LDA (VWN) run on Pb2SeTe (space group #25) finished: calculated minimum vertical band gap = 0.382 eV [lab value: PbSe0.5Te0.5 (alloy, Fm-3m): band gap 0.3 eV (300 K, optical gap)]
PET-MAD-S 1.6 (machine-learned potential) run on VTaP2 (space group Imm2) finished: incompressibility = 180 GPa